- rhombohedral PtHgF6 in R-3: HSE06 hybrid DFT calculated smallest direct gap 3.847 eV, median energy of the optical transitions 8.575 eV
- hexagonal ZrTe2 in P6_3mc: HSE06+D3(BJ) calculated band gap 0.00 eV
- hexagonal AlNi3U2 in P6_3/mmc: optB86b-vdW density of states within about 0.4 eV of the Fermi level 1.760 states/eV per atom, spin polarisation near the Fermi level 17.56 %, largest spin moment on one atom 0.985 μB
- tetragonal Tl2AsBi in I-42d, biaxial ε∥ = -1.2%, (110) plane: PET-OMat-S (machine-learned potential) energy relative to the unstrained cell 1.917 meV/atom, mean in-plane stress, positive in tension -0.704 GPa
- α-quartz SiO2 in P3_221, shear strain of +3% between the [0001] and [11-20] directions: MACE-MPA-0 (machine-learned potential) energy relative to the unstrained cell 1.966 meV/atom, shear stress 1.564 GPa
- tetragonal InLi3 in I4/mmm: PET-OMat-S (machine-learned potential) shear modulus (Hill average) 14.26 GPa, Young's modulus (Hill average) 35.81 GPa, elastic constant C11 50.58 GPa, elastic constant C12 2.52 GPa, elastic constant C13 20.05 GPa, elastic constant C33 33.23 GPa
- tetragonal SnZrPb2O6 in P4/mmm: r2SCAN meta-GGA onset of strong absorption (10 per μm) 3.936 eV, reflectance at 589 nm 18.78 %, refractive index at 589 nm 2.530, extinction coefficient at 589 nm 0.000, refractive index at 193 nm 2.347, extinction coefficient at 193 nm 1.985
- rhombohedral LuAsO3 in R3m: HSE06 hybrid DFT volume 16.7 Å³/atom
- IrCuAl2 in Cmme: HSEsol calculated band gap 0.00 eV
- ZnNi5 in Cmmm: r2SCAN meta-GGA magnetic moment 0.45 μB/atom
- rhombohedral Ti in R-3m: SevenNet-0 (machine-learned potential) volume 17.4 Å³/atom [measured: Ti (P63/mmc): volume = 17.66 Å³/atom (diffraction)]
- orthorhombic PbCu2BeSe4 in Aem2: mBEEF (remark: doubtful: it includes the strain energy of another functional's geometry) formation energy -0.35 eV/atom
- orthorhombic Cu2GeS3 in Imm2, biaxial ε∥ = +3%, (100) plane: r2SCAN meta-GGA volume 18.9 Å³/atom
- tetragonal Ta2LuYO8 in I-4: GGA-PBEsol formation energy -3.32 eV/atom
- Ga3B2As5 in Imm2: DFT-LDA (remark: doubtful: it includes the strain energy of another functional's geometry) formation energy -0.07 eV/atom
- orthorhombic BiScO4 in Cmmm, at p = 2 GPa: PET-MAD-S 1.6 (machine-learned potential) volume 12.7 Å³/atom
- rhombohedral SnPb2I6 in R-3m: r2SCAN meta-GGA electron effective mass 0.39 m_e
- trigonal SnHfS2Te2 in P-3m1, +2% equibiaxial strain in (0001), other strain components zero: r2SCAN+D3(BJ) mean distance to the nearest neighbour 2.750 Å, shortest distance from Te to its first shell of neighbours 2.864 Å, longest distance from Te to its first shell of neighbours 2.864 Å
- trigonal SiSb4Te7 in P-3m1, biaxial ε∥ = -1.2%, (0001) plane: HSE12s calculated smallest direct gap 0.448 eV
- cubic Ag7Ir in Fm-3m: r2SCAN meta-GGA volume 16.8 Å³/atom
- Pb7Se3Te4 in R-3m, +1.6% uniaxial strain along [0001]: GGA-PBEsol volume 31.3 Å³/atom
- orthorhombic C2H4S2 in Pna2_1, shear strain of +0.75% between the [010] and [100] directions: DFT-LDA (remark: doubtful: the cell may not be fully relaxed) electron effective mass 2.31 m_e
- cubic RuNb7 in Im-3m, +3% uniaxial strain parallel to [001]: r2SCAN meta-GGA density 8.932 g/cm³, mean distance to the nearest neighbour 2.832 Å, shortest distance from Ru to its first shell of neighbours 2.832 Å, longest distance from Ru to its first shell of neighbours 2.832 Å, mean transverse strain -0.882 %
- C2N2Se3 in Pnma: DFT-LDA (remark: without LO-TO splitting) highest zone-center phonon 2135 cm-1 [measured: highest zone-centre phonon = 2130 cm⁻¹ (powder, ATR FT-IR)]
- rhombohedral PbInTlCaI6 in R3: SCAN (remark: doubtful) hole mass (harmonic mean over directions) 5.898 m_e
- TaMo3Se8 in P-6m2, +1.6% biaxial strain in the (0001) plane: r2SCAN+D3(BJ) volume 21.4 Å³/atom
- CaO6I2 in C2/c: MACE-MPA-0 (machine-learned potential) volume 16.7 Å³/atom [measured: CaO6I2 (P21/c): volume = 15.66 Å³/atom (diffraction)]
- Li7Mg5Ni4Ag2 in Cm: vdW-DF-C09 density of states within about 0.4 eV of the Fermi level 0.419 states/eV per atom
- rhombohedral SnAg3F7 in R3m: DFT-LDA (remark: doubtful: it includes the strain energy of another functional's geometry) formation energy -1.78 eV/atom
- tetragonal NiAu5As in P4/mmm: BEEF-vdW volume 18.8 Å³/atom
- tetragonal Ca2BaNP in P4/mmm: HSE06 hybrid DFT calculated band gap 0.50 eV
- rhombohedral AlIn4P4Sb in R3m, +1% uniaxial strain parallel to [0001]: MACE-MPA-0 (machine-learned potential) volume 27.1 Å³/atom